Computed values

| Crystal | Space group | System | experimental value | Theory | Remark | Calculated bandgap [eV] |
|---|---|---|---|---|---|---|
| bismuth titanate | I4/mmm | - | Bi4Ti3O12 (orthorhombic layered perovskite (Aurivillius), Aea2): band gap 3.33 eV (powder, UV-vis diffuse reflectance spectroscopy) | HSE06+D3(BJ) | - | 3.0 |
| Fe₄PbAs₁₀O₂₂ | P1̄ | -1% equibiaxial strain in (001) | - | HSE06 | not the ground state | 2.5 |
| Sc6HfZrO2 | Cm | - | - | HSE06 | - | 0.0 |
| RuSc₄ | R3̄m | - | - | PBEsol+DMFT | - | 0.0 |
| Co₃Sc₄ | R3̄m | - | - | PBEsol | - | 0.0 |
| RhHfLiGe | F4̄3m | - | - | HSE06 | - | 2.1 |
| triiron aluminide | I4/mmm | -1% equibiaxial strain in (001) | unstrained Fe3Al (Fm-3m): band gap 0 eV (metallic, no gap) | OFR2 | - | 0.0 |
| Nb₃O₅ | P1 | - | - | HSE06 | - | 0.4 |
| Sc₂LiNaS₄ | P3m1 | at p = 16 GPa | - | sX-LDA | - | 1.7 |
| Ge₂Bi₂Te₅ | Cm | +1.6% equibiaxial strain in (100) | - | LDA | - | 0.2 |
| Bi₂Na₂O₂SSe | Cmm2 | Cmm2 ordering | - | HSE06 | - | 1.8 |
| PbCo₂Mg₂ | P4/mbm | - | - | TASK | - | 0.0 |
| In2BiSe | Imma | - | - | HSE06 | - | 0.0 |
| Y₂NOCl | P3m1 | - | - | r2SCAN | - | 3.2 |
| Ir₅CrSc₆ | Immm | at p = 6 GPa | - | r2SCAN | - | 0.0 |
| PdPt5 | C2/m | -0.75% uniaxial strain along [010] | - | PBEsol | - | 0.0 |
| C₂₂H₃₂Se₄ | P1̄ | with the lattice vectors of C₂₂H₃₂S₄ | - | r2SCAN+D3(BJ)-ATM | - | 1.5 |
| InAg₇ | Fm3̄m | - | - | optB88-vdW | - | 0.0 |
| CuHg2AlSe4 | Cm | -1% uniaxial strain along [001] | - | SG4 | - | 0.0 |
| GaAl3PAs3 | P3m1 | - | - | MS1 | - | 1.6 |
| PtRh₃ | I4/mmm | - | - | r2SCAN | - | 0.0 |
| InMgRbTe₂ | Cmme | - | - | HSE06 | - | 0.0 |
| Sn₂RbKO₃ | R3̄m | - | - | DD-PBE0 | - | 2.1 |
| Re₂Ba₆N₆O | R3̄ | - | - | LDA | - | 0.0 |